First-principles data

Task: estimate the DFT (PBEsol) result for TaV2Si6 (C222).
Answer: volume 13.2 Å³/atom

Task: estimate the DFT (LDA) result for K$_{3}$SeO$_{4}$F (I4/mcm, tetragonal) (+1.5% shear strain between [100] and [001]).
Answer: computed band gap 3.97 eV

In the lab, NbCo2 (Fd-3m) shows a volume of 12.95 Å³/atom (diffraction).
Task: estimate the DFT (LDA) result for C15 NbCo$_{2}$.
Answer: volume 11.9 Å³/atom

Task: estimate the PET-OMat-S (machine-learned potential) result for Pd$_{2}$AuAgSn$_{4}$ (P-3m1, trigonal) (+1.5% uniaxial strain along [0001]).
Answer: energy relative to the unstrained cell 0.714 meV/atom and uniaxial stress, positive in tension 0.588 GPa

Task: estimate the optPBE-vdW result for MnBPb (P2$_{1}$/m, monoclinic).
Answer: density of states within about 0.2 eV of the Fermi level 0.785 states/eV per atom, spin polarisation near the Fermi level -29.59 % and largest spin moment on one atom 3.094 μB

Task: estimate the DFT (PBEsol) result for TiW$_{2}$Al$_{5}$ (P4/mmm, tetragonal).
Answer: energy of formation -0.16 eV/atom

In the lab, UPS (P4/nmm) shows a saturation moment per atom of 0.3433 μB (single crystal, 20 K, vibrating-sample magnetometry).
Task: estimate the AM05+U+SOC result for UPS (P4/nmm, tetragonal).
Answer: net moment 0.48 μB/atom

Q: What does DFT (PBEsol) give for Hf$_{5}$C$_{4}$O (Immm, orthorhombic)?
A: The energy of formation is -1.38 eV/atom.